First-principles data

* Zr3Si (space group P42/n): r2SCAN+SOC (remark: doubtful: it includes the strain energy of another functional's geometry) heat of formation -0.61 eV per atom [experiment: formation enthalpy -52 kcal/mol (single crystal, 298.15 K)]
* Pb2Se2VO8Cl (space group P21), +1.5% shear strain between [010] and [100]: DFT (PBEsol) computed direct band gap 1.433 eV
* SnSiGe2 (space group R3m), +0.8% biaxial strain in the (0001) plane: DFT (LDA) strain perpendicular to the (0001) plane -0.350 %
* AlGaInP$_3$ (space group Cm, No. 8): GW (G0W0@PBE) computed direct band gap 2.231 eV
* rutile zinc(II) fluoride: DFT (PBE) average volume per atom 12.2 A^3/atom [experiment: volume 11.55 Å³/atom (diffraction)]
* AlGaPAs (space group P3m1, No. 156): DFT (LDA) orientationally averaged effective hole mass (harmonic average) 0.207 m0
* ZrSnSr$_2$O$_6$ (space group P4/mmm, No. 123): MACE-MPA-0 (machine-learned potential) average volume per atom 14.3 A^3/atom
* CuAlSb4O12 (space group P2/m): DFT (PBEsol) computed electronic band gap 0.00 eV